First-principles data

We ran WC on FeTi2S4 (Fd-3m, no. 227) and found that its density of states within about 0.4 eV of the Fermi level is 0.861 states/eV per atom and its largest spin moment on one atom is 2.415 μB. We ran rVV10 on NdHI2 (R3m, no. 160) (remark: not the ground state; doubtful) and found that its hole mass (harmonic mean over directions) is 4.519 m_e. When YFeO3 (R-3c, no. 167) is calculated with r2SCAN, the formation energy is -2.72 eV per atom. We ran r2SCAN on Ni8As2P (C2/m, no. 12) ((001) in-plane biaxial strain of +1.6%, no out-of-plane cell relaxation) and found that its density of states within about 0.4 eV of the Fermi level is 0.574 states/eV per atom, its energy relative to the unstrained cell is 7.414 meV/atom and its mean in-plane stress, positive in tension is 6.222 GPa. When Au2GaAsSe4 (I-4, no. 82) is calculated with SCAN+rVV10, the electron effective mass is 0.23 electron masses. When MgCdPt3Si (R3m, no. 160) is calculated with PBEsol, the density of states within about 0.2 eV of the Fermi level is 0.211 states/eV per atom. We ran optB88-vdW on CCl3F3Si (C2/m) (at 6 GPa) and found that its lowest optical phonon at the zone centre (negative if imaginary) is 22.10 cm⁻¹. When KAt (P63/mmc, no. 194) is calculated with DSH, the calculated smallest direct gap is 5.723 eV. When MgSb2O6 (P-31m, no. 162) is calculated with MACE-MPA-0 (machine-learned potential) (remark: without LO-TO splitting), the highest zone-center phonon is 642 cm⁻¹. When W5Ta (P4/mmm) (-1% biaxial strain in the (001) plane) is calculated with PET-OMAD-S (machine-learned potential), the volume is 15.8 Å³ per atom. We ran HSEsol on K2PbBr6 (I4/m, no. 87) and found that its calculated smallest direct gap is 1.723 eV and its median energy of the optical transitions is 7.312 eV. We ran LDA on ZrMo3Se6Te2 (P3m1, no. 156) and found that its density of states within about 0.4 eV of the Fermi level is 0.582 states/eV per atom. When Rh6PdCu (C2/m) (C2/m order with 83% unlike pairs) is calculated with PET-OMAD-S (machine-learned potential), the volume is 13.4 Å³ per atom. We ran PET-MAD-S 1.6 (machine-learned potential) on TiNb4C4 (I4/m, no. 87) (under uniaxial strain of +2% in the [110] direction) and found that its energy relative to the unstrained cell is 5.106 meV/atom and its uniaxial stress, positive in tension is 6.732 GPa. When C6H15Cl3CuN2O (Pna21) is calculated with r2SCAN+D3(BJ), the volume is 9.5 Å³ per atom. As measured, it has a volume of 9.76 Å³/atom (93 K, diffraction). When Ba2Li2STeF2 (P4mm, no. 99) is calculated with PBEsol, the formation energy is -2.41 eV per atom.